C14 TiFe2, (0001) plane strained biaxially by -2.4% by PET-OMat-S (machine-learned potential) -> volume 12 A^3/atom [observed: unstrained TiFe2 (P63/mmc): volume = 13.00 Å³/atom (diffraction)]
antiperovskite Ca3PbO in Pm-3m, ε_[110] = +2%, uniaxial by r²SCAN+rVV10 -> volume 23 A^3/atom [observed: unstrained Ca3PbO (Pm-3m): volume = 22.77 Å³/atom (diffraction)]
Ni4ZnO5 in Immm, +3% biaxial strain in the (001) plane by SevenNet-0 (machine-learned potential) -> volume 10 A^3/atom
hexagonal diamond Si in P63/mmc by modified Tersoff (force field) -> volume 20 A^3/atom [observed: Si (Fd-3m): volume = 20.02 Å³/atom (diffraction)]